Computed values

orthorhombic ZrVSi2 (zirconium vanadium silicide) (space group Pmn21, No. 31), +5.4% shear strain between [001] and [010] by PBEsol -> calculated VBM–CBM gap 0.00 eV
trigonal ordered Ta0.375Nb0.625P (space group P3m1, No. 156) by r²SCAN -> density of states N(E) averaged over approximately E_F ± 0.4 eV 0.234 states/eV per atom
orthorhombic HfWO5 (hafnium tungsten oxide) (space group Pmn21, No. 31) by PBE (remark: doubtful: it includes the strain energy of another functional's geometry) -> heat of formation -2.59 eV per atom
trigonal Pt-Co-Al compound PtCo9Al2 (space group P-3m1, No. 164), at 2.5 GPa by EAM (force field) -> atomic volume 11.7 Å3/atom
purple plague (AuAl2) (space group Fm-3m), +1.6% uniaxial strain along [001] by r2SCAN+D3(BJ) -> density of states N(E) averaged over approximately E_F ± 0.2 eV 0.295 states/eV per atom, mean Fermi velocity ⟨v_F⟩ 11.18 10⁵ m/s
orthorhombic tantalum pentoxide (Ta2O5) (space group Cmmm, No. 65), +4.5% uniaxial strain along [100] by HSE06@PBE -> calculated VBM–CBM gap 3.80 eV; vs experiment: unstrained Ta2O5 (phase not stated): band gap = 4.0 eV
tetragonal TiTaO4 (titanium tantalum oxide) (space group P-4m2, No. 115) by SevenNet-l3i5 (machine-learned potential) -> atomic volume 10.5 Å3/atom
orthorhombic ordered W0.75Mo0.25S2 (space group Imm2, No. 44) by vdW-DF-cx -> calculated minimum direct energy gap 1.574 eV; vs experiment: W0.75Mo0.25S2 (alloy, P63/mmc): band gap = 2.27 eV (1 layer, 300 K, scanning tunnelling spectroscopy)
hexagonal molybdenum mononitride (MoN) (space group P63/mmc, No. 194) by r²SCAN -> atomic volume 10.0 Å3/atom; vs experiment: MoN (P63mc): volume = 10.01 Å³/atom (diffraction)
cubic sodium niobate (NaNbO3) (space group Pm-3m, No. 221) by r²SCAN -> calculated VBM–CBM gap 2.07 eV; vs experiment: band gap = 3.29 eV (cubic perovskite)
TaRuN2 (space group P3m1) by PBEsol -> calculated VBM–CBM gap 0.00 eV
SnGeTe2 (space group Cm), +2.25% biaxial strain in the (001) plane by PBEsol -> a-axis length 7.669 angstrom, unit-cell edge length b 4.389 angstrom, c-axis length 7.369 angstrom, D_calc 6.371 g/cm³, average nearest-neighbor distance 2.893 angstrom, shortest Te–neighbor distance in the first coordination shell 2.830 angstrom
monoclinic ordered Sn0.5Ge0.5O2 (space group P2/c, No. 13) by WC (remark: doubtful) -> hole effective mass m_h* harmonically averaged over directions 0.840 m_0
orthorhombic selenium (Se) (space group Pmma, No. 51), -1.2% biaxial strain in the (100) plane by r2SCAN+D4 -> density of states N(E) averaged over approximately E_F ± 0.2 eV 0.452 states/eV per atom
trigonal C5Si7 (space group P3m1, No. 156), at 3 GPa by GFN1-xTB (tight binding) -> atomic volume 12.6 Å3/atom
monoclinic LiVF5 (lithium vanadium fluoride) (space group C2/c, No. 15), spins ferromagnetic by PBE0 -> largest on-site spin moment 0.951 μB